Simulation summary

| Formula | Symmetry | Case | measured | Theory | Remark | Result |
|---|---|---|---|---|---|---|
| Sc4Bi2PSe | No. 123 | - | - | LDA | - | formation enthalpy -1.10 eV/atom |
| AlCo2 | No. 227 | - | - | PBEsol | - | calculated electronic band gap 0.00 eV |
| AcCuTeO6 | No. 149 | - | - | rSCAN | - | max. atomic spin moment ms 0.959 μ_B |
| V5RuFe4 | No. 123 | - | - | PBEsol | - | mean density of states in a window of roughly ±0.2 eV centred on EF 1.284 states/eV per atom; spin polarization P close to the Fermi level 52.09 %; max. atomic spin moment ms 1.109 μ_B |
| Zn3PrBi2 | No. 164 | +2.4% biaxial strain in the (0001) plane | - | PBEsol | - | mean density of states in a window of roughly ±0.2 eV centred on EF 1.543 states/eV per atom; spin polarization P close to the Fermi level 79.29 %; max. atomic spin moment ms 2.127 μ_B; strain energy 8.898 meV atom⁻¹; mean in-plane stress σ∥ (positive = tensile) 2.658 GPa |
| NiWAs2 | No. 194 | - | - | LDA | - | cell volume per atom 14.7 Å3/atom |
| Pb2Sn2ZnS5 | No. 160 | - | - | BEEF-vdW | doubtful: it includes the strain energy of another functional's geometry | formation enthalpy -0.49 eV/atom |
| PbSn2ZnSe4 | P2/m | - | - | PBEsol | - | cell volume per atom 24.9 Å3/atom |
| KGeBiI6 | P312 | - | - | HSE06 | - | electron effective mass 0.53 m0 |
| Co2B | No. 194 | on the lattice of Pt2B | unstrained Co2B (I4/mcm): saturation moment per atom 0.5222 μB (single crystal, easy-axis spontaneous magnetization from Arrott-Belov plots) | PBEsol | - | net magnetic moment μ 0.79 μB/atom |
| Pb3S2Te | No. 164 | P3m1 order with 17% unlike pairs | - | PBEsol | - | formation enthalpy -0.48 eV/atom |
| MnCo2InN | No. 123 | +0.8% uniaxial strain along [001] | - | r2SCAN | doubtful | strain energy 0.747 meV atom⁻¹; σ_uniaxial (tensile > 0) 2.537 GPa |
| ErAl2 | No. 227 | +1.6% biaxial strain in the (001) plane | - | SevenNet-0 (machine-learned potential) | - | cell volume per atom 20.2 Å3/atom |
| LiBC4N4 | P-43m | - | - | PET-OMAD-S+D3(BJ) (machine-learned potential) | - | cell volume per atom 16.2 Å3/atom |
| AuGaS2 | I-42d | - | - | PBEsol | - | formation enthalpy -0.38 eV/atom |
| YIn2AlN4 | P4/mmm | - | - | AK13 | - | electron effective mass 0.11 m0 |
| Cd2Zn3Te2O3 | No. 1 | - | - | HSE06 | - | formation enthalpy -0.88 eV/atom |
| ordered In0.4Ga0.6P0.8Sb0.2 | No. 160 | - | - | BEEF-vdW | - | K0 58 GPa |
| MnHg3Se4 | P-43m | +1% biaxial strain in the (111) plane, other dimensions held | - | HSE06 | - | net magnetic moment μ 0.62 μB/atom |
| ramsdellite TiO2 | No. 62 | +1.5% uniaxial strain along [010] | unstrained TiO2 (Pnma): volume 11.43 Å³/atom (diffraction) | PET-OMAD-S (machine-learned potential) | - | cell volume per atom 11.4 Å3/atom |
| CuAu-ordered CuInS2 | No. 115 | +0.5% uniaxial strain along [110] | unstrained CuInS2 (I-42d): band gap 1.5 eV (optical absorption and thermoreflectance) | r2SCAN0 | - | calculated minimum direct band gap 2.106 eV; median photon energy of the optical transitions 7.080 eV |
| ordered TaW0.5Mo0.5N2 | No. 156 | at 2 GPa | - | TPSS | - | mean density of states in a window of roughly ±0.2 eV centred on EF 0.302 states/eV per atom |
| Ca3Ag2Sn2As4 | No. 164 | on the lattice of Ca3Ag2Sn2P4 | - | TM | - | mean density of states in a window of roughly ±0.4 eV centred on EF 0.171 states/eV per atom |
| VRuCoGa | No. 99 | - | - | mBEEF | - | cell volume per atom 12.6 Å3/atom |